| formula | symmetry | system | theory | remark | result | experimental value |
|---|---|---|---|---|---|---|
| zb-AlN:Zn,Si with Zn on 25% and Si on 25% of cation sites | - | stress-free, Al₂₄Zn₁₂Si₁₂N₄₈ SQS supercell, one configuration | r2SCAN meta-GGA | not checked against measurements | cell length a 4.368 Å | - |
| Sn-substituted Pca2₁ HfO₂, 6.25% of cation sites | - | (001) film, ε_xx = ε_yy = -2%, single SQS cell (Hf₃₀Sn₂O₆₄) | DFT-LDA | not checked against measurements | cell length a 5.082 Å; unit-cell dimension along the b axis 4.878 Å; unit-cell dimension along the c axis 5.071 Å | - |
| layered hexagonal AlN co-doped with 8.33 cat% Mg and 4.17 cat% Ta, held flat | - | stress-free, Al₄₂Mg₄Ta₂N₄₈ SQS supercell, one configuration | DFT-LDA | not checked against measurements | cell length a 3.313 Å; unit-cell dimension along the c axis 4.133 Å | - |
| rock-salt GaN with 18.8% Si substitution and 6.25% compensating cation vacancies (both per cation site) | - | stress-free, Ga₃₆Si₉N₄₈ SQS supercell, one configuration | GGA-PBEsol | not checked against measurements | cell length a 4.174 Å | - |
| Sn-substituted rutile TiO₂ (1 Sn_Ti per 8-f.u. cell) | - | (110) film coherently strained to IrO₂, space group P1, ideal rutile axes with a ≤ b | r2SCAN+rVV10 | not checked against measurements | a-axis length 4.502 Å; length of lattice vector b 4.502 Å; length of lattice vector c 3.161 Å; cell volume per formula unit 32.03 Å^3; maximum deviation from 90° of the angles between lattice vectors 0.6 degrees | - |
| zinc blende GaN with Ca on 16.7% of the cation sites and Si on 16.7% of the cation sites | - | stress-free, one quasi-random Ga32Ca8Si8N48 cell | GGA-PBEsol | not checked against measurements | cell length a 4.556 Å | - |
| Al₀.₆₇Sc₀.₃₃N (wurtzite), La content 16.7% of cation sites | - | (0001) film, ε_xx = ε_yy = -2%, single SQS cell (Al₂₄Sc₁₆La₈N₄₈) | DFT-LDA | not checked against measurements | cell length a 3.324 Å; unit-cell dimension along the c axis 5.206 Å | - |
| zinc blende Ga₀.₇₅Sc₀.₂₅N with compensating cation and N vacancies on 4.17% and 4.17% of their respective sites | - | stress-free, Ga₃₄Sc₁₂N₄₆ SQS supercell, one configuration | r2SCAN+rVV10 | - | cell length a 4.596 Å | - |
| YRuSi | #62 | lattice constants ordered as b < a < c | r2SCAN meta-GGA | - | cell length a 6.998 Å; length of lattice vector b 4.322 Å; length of lattice vector c 7.080 Å | - |
| Sc-doped layered hexagonal GaN (8.33% of cation sites, layers held flat) | - | lattice-matched in plane to wurtzite (0001), biaxially strained by -2%, one SQS supercell (Ga₄₄Sc₄N₄₈) | GGA-PBEsol | not checked against measurements | cell length a 3.146 Å; unit-cell dimension along the c axis 5.542 Å | - |
| Ca-doped layered hexagonal ZnO (4.17% of cation sites, layers held flat) | - | stress-free, Zn₄₆Ca₂O₄₈ SQS supercell, one configuration | DFT-LDA | not checked against measurements | cell length a 3.392 Å; unit-cell dimension along the c axis 4.429 Å | - |
| Pt₃Bi₂S₂ | #199 | - | r2SCAN meta-GGA | - | cell length a 8.495 Å | a = 8.411 Å (diffraction) |